ZrNbSn4S6Se6 (P3m1, no. 156) | optB88-vdW | density of states N(E) averaged over approximately EF ± 0.4 eV 0.166 states/eV per atom
LiZn3 (P63/mmc), Ga substituting for Li, 1 in 6 | r2SCAN meta-GGA | density of states N(E) averaged over approximately EF ± 0.4 eV 0.207 states/eV per atom
C15 CaAl2 (Fd-3m) | LDA (VWN) | density of states N(E) averaged over approximately EF ± 0.4 eV 0.526 states/eV per atom
PdTe2 (P-3m1, no. 164), neutral O in an interstitial position (O_i), 27-atom supercell | DFT (PBE) | density of states N(E) averaged over approximately EF ± 0.4 eV 0.433 states/eV per atom
ordered Hf0.6Ti0.4N (R-3m, no. 166), substitutional Zr on the Hf site (Zr_Hf) (site 1 of 2), 16.7% Zr-doped | DFT (PBEsol) | density of states N(E) averaged over approximately EF ± 0.4 eV 0.375 states/eV per atom
gamma-MoC (P-6m2, no. 187), neutral B in an interstitial position (B_i), 36-atom supercell | DFT (PBE) | density of states N(E) averaged over approximately EF ± 0.4 eV 0.191 states/eV per atom
zinc-blende GaBi (F-43m, no. 216), neutral Cu in an interstitial position (Cu_i), 32-atom supercell | DFT (PBE) | density of states N(E) averaged over approximately EF ± 0.4 eV 0.154 states/eV per atom
fcc Ni | DFT (PBE) | density of states N(E) averaged over approximately EF ± 0.4 eV 1.548 states/eV per atom | spin polarization around the Fermi energy -68.82 % | largest local spin magnetic moment μ_spin 0.649 μ_B | Drude ħω_p (rms average over x, y and z) 6.991 eV | orientation-averaged ρλ product 4.164 10⁻¹⁶ Ω m² [experiment: ordered moment = 0.6 μB (fcc, for Ni, 0 K, neutron diffraction), plasma energy = 4.9 eV; Ni (Fm-3m): product of resistivity and mean free path = 18.3 10⁻¹⁶ Ω m² (film, 295 K, by Fuchs' model, Fuchs-Sondheimer fit of resistivity against thickness)]
rutile CrO2 (P42/mnm, no. 136), neutral vacancy on the O sublattice (V_O), 24-atom supercell | PW91 | density of states N(E) averaged over approximately EF ± 0.4 eV 0.320 states/eV per atom | spin polarization around the Fermi energy 99.22 % | cell spin magnetic moment 18 μ_B | largest local spin magnetic moment μ_spin 2.273 μ_B
Zr2TiN3 (I4/mmm, no. 139) | r2SCAN meta-GGA | density of states N(E) averaged over approximately EF ± 0.4 eV 0.377 states/eV per atom
Zr2SSeTe2 (P3m1) | r2SCAN meta-GGA | density of states N(E) averaged over approximately EF ± 0.4 eV 0.256 states/eV per atom
WTi3C4 (R-3m, no. 166), substitutional Zr on the Ti site (Zr_Ti) (site 2 of 2), on 1 of 12 sublattice sites | r²SCAN+SOC | density of states N(E) averaged over approximately EF ± 0.4 eV 0.259 states/eV per atom
TaMoS3Se (P3m1, no. 156), neutral vacancy on the S sublattice (V_S) (site 2 of 3), 24-atom supercell | r2SCAN meta-GGA | density of states N(E) averaged over approximately EF ± 0.4 eV 0.391 states/eV per atom
hcp Ag (P63/mmc, no. 194) | WC | density of states N(E) averaged over approximately EF ± 0.4 eV 0.292 states/eV per atom
YTaSe2S4 (Pm, no. 6) | PBE+D3(BJ) | density of states N(E) averaged over approximately EF ± 0.4 eV 0.216 states/eV per atom | mixing enthalpy with respect to Pm YTaS6 and Pm YTaSe6 13.49 meV per atom
Mo3ReTe8 (Pmm2, no. 25), substitutional Sb on the Te site (Sb_Te) (site 4 of 4), 12.5% Sb-doped | optB86b-vdW | density of states N(E) averaged over approximately EF ± 0.4 eV 0.513 states/eV per atom
ZrW2 (I41/amd, no. 141), -2.4% biaxial strain in the (001) plane | LAK | density of states N(E) averaged over approximately EF ± 0.4 eV 0.413 states/eV per atom
Au4PbBi (I-4m2, no. 119), substitutional Sn on the Bi site (Sn_Bi), -0.8% biaxial strain in the (001) plane, 1/4 doping | DFT (PBE) | density of states N(E) averaged over approximately EF ± 0.4 eV 0.340 states/eV per atom
Au (Fm-3m), neutral Au vacancy, 27-atom cell | revPBE+D3(BJ) | density of states N(E) averaged over approximately EF ± 0.4 eV 0.242 states/eV per atom
Hf5ZrN6 (C2/m, no. 12) | r2SCAN meta-GGA | density of states N(E) averaged over approximately EF ± 0.4 eV 0.306 states/eV per atom
MnTiSe3 (P1) | r²SCAN+rVV10 | density of states N(E) averaged over approximately EF ± 0.4 eV 0.501 states/eV per atom | largest local spin magnetic moment μ_spin 3.936 μ_B
YRe2GeC (Cmcm, no. 63) | TPSS | density of states N(E) averaged over approximately EF ± 0.4 eV 0.530 states/eV per atom
NbWS3Se (Pmm2, no. 25), substitutional P on the S site (P_S) (site 2 of 3), 8.33% P-doped | DFT-LDA | density of states N(E) averaged over approximately EF ± 0.4 eV 0.467 states/eV per atom
V2Te3 (R-3, no. 148) | revPBE | density of states N(E) averaged over approximately EF ± 0.4 eV 0.851 states/eV per atom | spin polarization around the Fermi energy 81.84 % | largest local spin magnetic moment μ_spin 1.982 μ_B
RuIr3O8 (C2/m, no. 12) | r2SCAN meta-GGA | density of states N(E) averaged over approximately EF ± 0.4 eV 0.457 states/eV per atom
ordered NbAs0.375P0.625 (Cm, no. 8), neutral As self-interstitial (As_i), 32-atom supercell | r2SCAN meta-GGA | density of states N(E) averaged over approximately EF ± 0.4 eV 0.376 states/eV per atom
ZrMoS4 (P-6m2, no. 187), substitutional Cl on the S site (Cl_S) (next to 3 Zr), on 1 of 16 sublattice sites | GFN1-xTB (tight binding) (remark: doubtful: it relaxed to a cell whose proportions differ from the given one's by over 8%) | density of states N(E) averaged over approximately EF ± 0.4 eV 0.295 states/eV per atom
awaruite (Ni3Fe), neutral H in an interstitial position (H_i), 32-atom supercell | DFT (PBEsol) | density of states N(E) averaged over approximately EF ± 0.4 eV 0.860 states/eV per atom | spin polarization around the Fermi energy -57.98 % | cell spin magnetic moment 36.84 μ_B | largest local spin magnetic moment μ_spin 2.846 μ_B
Ta3NbC4 (Cmmm) | DFT (PBEsol) | density of states N(E) averaged over approximately EF ± 0.4 eV 0.321 states/eV per atom
WTiIr2O8 (Immm) | r2SCAN meta-GGA | density of states N(E) averaged over approximately EF ± 0.4 eV 0.278 states/eV per atom
VCo2Si6 (P-3m1, no. 164), substitutional Sn on the Si site (Sn_Si) (next to 1 Co, 3 Si and 3 V), on 1 of 24 sublattice sites | DFT-LDA | density of states N(E) averaged over approximately EF ± 0.4 eV 0.492 states/eV per atom
C15 HfZn2, substitutional Nb on the Hf site (Nb_Hf), on 1 of 8 sublattice sites | BLYP (remark: doubtful) | density of states N(E) averaged over approximately EF ± 0.4 eV 0.880 states/eV per atom